Calculated properties

PET-MAD-S 1.6 (machine-learned potential) run on orthorhombic IrAgIn2 (Pmmm, orthorhombic) (remark: doubtful: it relaxed to a cell whose proportions differ from the given one's by over 8%) finished: minimum optical phonon frequency ω_min at the Γ point (imaginary modes negative) = 69.32 cm^-1
PET-MAD-S 1.6 (machine-learned potential) run on TiWCu (P4/nmm) finished: minimum optical phonon frequency ω_min at the Γ point (imaginary modes negative) = 103.1 cm^-1
DFT (PBEsol) run on rhombohedral InGaY2N4 (R3m, rhombohedral), +3.6% [11-20] uniaxial strain finished: minimum optical phonon frequency ω_min at the Γ point (imaginary modes negative) = 34.21 cm^-1
HSE06+D3 run on cubic SiF4 (tetrafluorosilane) (I-43m, cubic), pressurized to 2 GPa finished: minimum optical phonon frequency ω_min at the Γ point (imaginary modes negative) = 151.4 cm^-1
optB88-vdW run on 4H-tin(IV) selenide (P63mc, hexagonal) finished: minimum optical phonon frequency ω_min at the Γ point (imaginary modes negative) = 22.56 cm^-1
optB86b-vdW run on A15 Cr3Pt (Pm-3n, cubic), pressurized to 6 GPa finished: minimum optical phonon frequency ω_min at the Γ point (imaginary modes negative) = 83.16 cm^-1
r2SCAN meta-GGA run on cubic HfNiRhIn (F-43m, cubic), at the lattice parameters of HfRuRhIn finished: minimum optical phonon frequency ω_min at the Γ point (imaginary modes negative) = 110.4 cm^-1
DFT (PBEsol) run on monoclinic CsVS2 (C2/c, monoclinic), -2% [010] uniaxial strain finished: minimum optical phonon frequency ω_min at the Γ point (imaginary modes negative) = 45.20 cm^-1
DFT (PBEsol) run on tetragonal ScZrZn (P4/nmm, tetragonal) finished: minimum optical phonon frequency ω_min at the Γ point (imaginary modes negative) = 95.43 cm^-1, phonon-limited in-plane resistivity ρab at room temperature = 43.43 μΩ·cm, c-axis resistivity due to electron-phonon scattering at room temperature = 99.32 μΩ·cm, EPC constant λ = 0.453, electron mean free path at room temperature = 3.459 nm
DFT (PBEsol) run on cubic AlRhPdZn (F-43m, cubic) finished: minimum optical phonon frequency ω_min at the Γ point (imaginary modes negative) = 166.0 cm^-1
DFT (PBEsol) run on Nb5W (Cmmm) finished: minimum optical phonon frequency ω_min at the Γ point (imaginary modes negative) = 113.8 cm^-1
r2SCAN meta-GGA run on sphalerite zinc telluride, strained +4.5% in shear between [001] and [110] finished: minimum optical phonon frequency ω_min at the Γ point (imaginary modes negative) = 171.2 cm^-1, ε∞ (isotropic average) = 7.877, isotropically averaged refractive index n(λ → ∞) = 2.807; vs experimental value: unstrained ZnTe (F-43m): electronic permittivity 7.28; unstrained ZnTe (cubic, point group -43m, F-43m): refractive index 2.93 (single crystal, at 690 nm)
DFT (PBEsol) run on rhombohedral SrZrN2 (R-3m, rhombohedral) finished: minimum optical phonon frequency ω_min at the Γ point (imaginary modes negative) = 102.5 cm^-1, isotropic average of the lattice thermal conductivity tensor at room temperature = 8.001 W m⁻¹ K⁻¹, phonon thermal conductivity perpendicular to the c-axis at room temperature = 8.076 W m⁻¹ K⁻¹, c-axis phonon thermal conductivity κph at room temperature = 7.851 W m⁻¹ K⁻¹, isotopically pure lattice thermal conductivity κ_pure at room temperature, averaged over x, y and z = 8.079 W m⁻¹ K⁻¹
HSE06 hybrid DFT run on hexagonal Ni3Ag2Bi (P-6m2, hexagonal) finished: minimum optical phonon frequency ω_min at the Γ point (imaginary modes negative) = 11.63 cm^-1
r2SCAN meta-GGA run on rhombohedral TiNb4 (R-3m, rhombohedral) finished: minimum optical phonon frequency ω_min at the Γ point (imaginary modes negative) = 122.8 cm^-1
HSE06 hybrid DFT run on monoclinic RbK2TlBr4 (P2/m, monoclinic) finished: minimum optical phonon frequency ω_min at the Γ point (imaginary modes negative) = 30.35 cm^-1
r2SCAN meta-GGA run on orthorhombic SiGe (Fmmm, orthorhombic), pressurized to 1 GPa finished: minimum optical phonon frequency ω_min at the Γ point (imaginary modes negative) = 112.9 cm^-1
r2SCAN+D3(BJ) run on RbNa2TaSe4 (I-42m), at 8 GPa finished: minimum optical phonon frequency ω_min at the Γ point (imaginary modes negative) = -35.69 cm^-1, ε∞ (isotropic average) = 5.091, isotropically averaged refractive index n(λ → ∞) = 2.256, birefringence n∥ − n⊥ relative to the optic axis = -0.057
DFT (PBEsol) run on orthorhombic HfZr2Pt3In3 (Amm2, orthorhombic) finished: minimum optical phonon frequency ω_min at the Γ point (imaginary modes negative) = 70.94 cm^-1
DFT (PBEsol) run on rhombohedral BeZn3STe3 (R3m, rhombohedral) finished: minimum optical phonon frequency ω_min at the Γ point (imaginary modes negative) = 60.30 cm^-1
PET-OMat-S+D3(BJ) (machine-learned potential) run on monoclinic C6N4 (TCNE) (P21/c, monoclinic), pressurized to 1.5 GPa finished: minimum optical phonon frequency ω_min at the Γ point (imaginary modes negative) = 63.63 cm^-1
HSE06 hybrid DFT run on rhombohedral LaPd2Al (R-3m, rhombohedral) finished: minimum optical phonon frequency ω_min at the Γ point (imaginary modes negative) = 88.18 cm^-1
HSE06 hybrid DFT run on orthorhombic La3In2 (Immm, orthorhombic), -3.6% biaxial strain parallel to (010) finished: minimum optical phonon frequency ω_min at the Γ point (imaginary modes negative) = -33.53 cm^-1
r2SCAN meta-GGA run on orthorhombic Pb3HgSn2Te6 (Amm2, orthorhombic) finished: minimum optical phonon frequency ω_min at the Γ point (imaginary modes negative) = -35.63 cm^-1